Simulation summary

When MnCoH3 in Pm-3m is calculated with DFT-r2SCAN, the volume is 6.7 Å³ per atom.
When CsYSn2S6 in No. 63 is calculated with DFT-PBE, the volume is 33.0 Å³ per atom.
When LiAgO2 in No. 12 is calculated with DFT-r2SCAN, the volume is 10.8 Å³ per atom.
We ran DFT-HSE06 on Ca2CrO3 in No. 71 and found that its volume is 12.8 Å³ per atom.
We ran r2SCAN+rVV10 on Bi2SiO5 (bismuth metasilicate) in No. 36 and found that its volume is 13.7 Å³ per atom.
When Gd4Mg2Ni2Ag in No. 65 is calculated with DFT-r2SCAN, the volume is 24.4 Å³ per atom.
When Li2MgPd3In2 in No. 47 (no spin) is calculated with r2SCAN+rVV10, the volume is 16.3 Å³ per atom.
When Rb4Na6Cd2O7 in No. 148 is calculated with DFT-r2SCAN, the volume is 20.0 Å³ per atom.
When HfTa2O4N2 in No. 15 is calculated with DFT-PBE, the volume is 11.7 Å³ per atom.
We ran r2SCAN+rVV10 on NiMnO2F2 in No. 65 and found that its volume is 9.9 Å³ per atom.
We ran HSE06+D3 on ScOF (scandium oxide fluoride) in No. 59 and found that its volume is 11.5 Å³ per atom. As measured, ScOF (P21/c) has a volume of 11.46 Å³/atom (diffraction).
We ran DFT-PBE on MgNiRuB2 in No. 22 and found that its volume is 12.6 Å³ per atom.